According to r2SCAN, BaW2P2 in P-6m2 has a volume of 25.1 Å³/atom.

According to LDA, CuRhO2 in R-3m has a volume of 11.2 Å³/atom. Experimentally, it has a volume of 11.71 Å³/atom (diffraction).

According to r2SCAN+rVV10, Nb2CP MAX phase has a volume of 13.6 Å³/atom.

According to r2SCAN, B2 RhY in #221 has a volume of 19.9 Å³/atom. Measurements on it find a volume of 19.77 Å³/atom (diffraction).

According to r2SCAN, L12 Ga3Sc has a volume of 16.9 Å³/atom. In experiments on it, the volume is 17.17 Å³/atom (diffraction).

According to r2SCAN+D4, CuC4N3 in P1 has a volume of 13.8 Å³/atom.

At the r2SCAN level, AuBiO2 in #12 shows a volume of 18.1 Å³/atom.

At the r2SCAN level, ordered Ba0.5Sr0.5Cu2 in #191 shows a volume of 23.2 Å³/atom.

According to r2SCAN, Rb4Ba5W7O28 in P2 has a volume of 18.8 Å³/atom.

According to r2SCAN+rVV10, Mg2LiNaAs2 in #115 has a volume of 21.0 Å³/atom.

According to rev-vdW-DF2, ordered In0.5Al0.5S in #140 has a volume of 22.9 Å³/atom.

According to HSE06, Li3AuTe2 in Ibam has a volume of 24.5 Å³/atom.

According to r2SCAN+rVV10, Sn3CaGeTe5 in #8 has a volume of 31.0 Å³/atom.

According to r2SCAN, Si2B3O4N3 in #8 has a volume of 12.4 Å³/atom.

At the r2SCAN+rVV10 level, K2ZnCl4 (KZC) in #62 shows a volume of 27.4 Å³/atom. Experiment gives it a volume of 27.97 Å³/atom (diffraction).

According to r2SCAN+rVV10, Ba2Rb5O in #119 has a volume of 69.5 Å³/atom.

At the r2SCAN+rVV10 level, YCsSe4 in #125 shows a volume of 29.2 Å³/atom.

According to r2SCAN+rVV10, AcTe3 in Cmcm has a volume of 34.3 Å³/atom.

According to r2SCAN, GaAlO3 in R3m has a volume of 9.5 Å³/atom.

At the r2SCAN+rVV10 level, WI6 (tungsten(VI) iodide) in #148 shows a volume of 36.3 Å³/atom.

According to PBEsol, LiPt2Zn in P4/mmm has a volume of 13.1 Å³/atom.

At the r2SCAN level, MoTlO3 in #221 shows a volume of 12.6 Å³/atom.

At the r2SCAN level, AlAg2Li2 in #166 shows a volume of 15.7 Å³/atom.

According to r2SCAN+U, MnLi3Br5 in #1 has a volume of 27.9 Å³/atom.

According to r2SCAN, SnInCuS4 thiospinel in #74 has a volume of 20.8 Å³/atom.

According to r2SCAN, SnCdPt in #216 has a volume of 21.7 Å³/atom.

According to r2SCAN+rVV10, AuSrSb in #194 has a volume of 27.7 Å³/atom. In experiments on AuSrSb (P63/mmc), the volume is 27.40 Å³/atom (diffraction).

At the HSE06 level, BePbGeO4 in #82 shows a volume of 13.6 Å³/atom.

According to HSE06, ilmenite-type LiAsO3 in R-3 has a volume of 9.5 Å³/atom. Experimentally, it has a volume of 9.48 Å³/atom (diffraction).

According to r2SCAN, Ni6Co6PuB6 in #166 has a volume of 9.8 Å³/atom.

According to r2SCAN, Rh3Np in #221 has a volume of 16.2 Å³/atom. In the lab, Rh3Np (Pm-3m) shows a volume of 16.41 Å³/atom (diffraction).

According to r2SCAN, Sc3CaN4 in #221 has a volume of 12.1 Å³/atom.